Formula & Symmetry & experimental value & Theory & Atomic volume [Å^3/atom] \\
\hline
Al$_3$CuY$_2$ & Cm & - & r2SCAN+SOC & 20.3 \\
SnFe$_3$ & P6$_3$/mmc & volume = 13.98 Å³/atom (diffraction) & GGA-PBEsol & 13.2 \\
alpha-anhydrous magnesium chloride & - & volume = 21.88 Å³/atom (diffraction) & PBEsol+D3 & 21.3 \\
VLiF$_4$ & Cmmm & - & WC & 10.9 \\
InNi$_6$Nb & P4/mmm & - & r²SCAN & 12.3 \\
Ti$_2$ZrN$_3$ & C2/m & - & r²SCAN & 10.5 \\
Ga6Al2PNAs6 & Amm2 & - & GFN1-xTB (tight binding) & 21.6 \\
Pd$_4$SrBa$_3$Te$_4$ & C2 & - & HSE & 28.9 \\
NbLiSe$_3$ & R$\bar{3}$ & - & GGA-PBEsol & 21.6 \\
AlTa$_4$Ge & I422 & - & GGA-PBEsol & 16.6 \\
Mg3La3Pd2In & P-62m & - & SevenNet-l3i5 (machine-learned potential) & 25.6 \\
IrSrBaO$_4$ & Cmcm & - & r²SCAN & 14.7 \\